Simulation summary

In the lab, Co (Fm-3m) shows a saturation moment per atom of 1.75 μB (fcc, 0 K). We ran PW91 on Co (space group Fm-3m) and found that its magnetic moment is 1.60 μ_B/atom.

In the lab, unstrained LiF (Fm-3m) shows a band gap of 13.7 eV (single crystal, optical absorption). We ran r2SCAN+D4 on rock salt LiF (uniaxially strained by +1.6% along [001]) and found that its computed band gap is 10.58 eV.

When Ni2Cd6Zn5 (space group I-43m) is calculated with PBE, the largest on-site spin moment is 0.000 Bohr magnetons.

We ran PET-MAD-S 1.6 (machine-learned potential) on InGaN2 (space group P-4m2) and found that its frequency of the lowest Γ-point optical mode (negative values denote imaginary frequencies) is 151.5 cm-1.

When TaSbS5 (space group Pm) is calculated with PBEsol (remark: doubtful: it relaxed to a cell whose proportions differ from the given one's by over 8%), the computed band gap is 0.14 eV.

We ran PBEsol on Pb2ScNbO6 (space group P4/mmm) and found that its mass density is 8.100 g/cm³, its average nearest-neighbor distance ⟨dNN⟩ is 2.136 Å, its length of lattice vector a is 4.042 Å, its lattice constant c is 8.133 Å and its mean Pb-site bond distance (CN = 4) is 2.705 Å.

When unstrained Pd5InAs (P4/mmm) is measured, a = 3.987, c = 6.985 Å (powder XRD). We ran PBEsol on Pd5InAs (space group P4/mmm) (-1.5% biaxial strain in the (001) plane) and found that its length of lattice vector a is 3.930 Å, its lattice constant c is 7.083 Å, its mass density is 10.96 g/cm³, its average nearest-neighbor distance ⟨dNN⟩ is 2.562 Å, its shortest Pd nearest-neighbour distance is 2.475 Å and its maximum first-shell bond length around palladium is 2.831 Å.

When L12 NiPt3 (space group Pm-3m) is calculated with AM05, the K0 is 273 GPa.

In the lab, unstrained MnGaGe (P4/nmm) shows a = 3.966, c = 5.885 Å. When MnGaGe (space group P4/nmm) ((100) biaxial strain, ε = +0.5%) is calculated with PBE, the lattice constant c is 5.903 Å, the mass density is 7.135 g/cm³, the average nearest-neighbor distance ⟨dNN⟩ is 2.534 Å, the shortest Ge nearest-neighbour distance is 2.522 Å, the maximum first-shell bond length around germanium is 2.791 Å and the out-of-plane strain ε⊥ for the (100) orientation is -0.428 %.

We ran PBEsol on SnPbGeSi (space group Pmm2) ((001)-plane biaxial strain: +3%, cell clamped out of plane) and found that its average nearest-neighbor distance ⟨dNN⟩ is 2.704 Å, its shortest Pb nearest-neighbour distance is 2.724 Å and its maximum first-shell bond length around lead is 2.764 Å.

We ran PBE on ZnLaYO4 (space group I4mm) and found that its mh* (harmonic average over directions) is 0.712 m_e.

We ran PET-OMat-S (machine-learned potential) on Ce2GaSb4As (space group I4mm) (-3.6% biaxial strain in the (001) plane) and found that its atomic volume is 24.3 Å3/atom.